[HSE06] monoclinic ordered Sn0.25Ge0.75Se (P21/m, no. 11), 2D slab, 1 layer thick: calculated minimum direct band gap = 1.712 eV
[r2SCAN+rVV10] rhombohedral GaAsP2Se6 (R3, no. 146): calculated minimum direct band gap = 1.018 eV
[PBE] antifluorite Na2Se (Fm-3m), (110) surface, 4.8 Å film: calculated minimum direct band gap = 2.144 eV
[LDA] β-indium(II) selenide: calculated minimum direct band gap = 0.177 eV; vs experimental value: band gap 1.27 eV (300 K, optical absorption)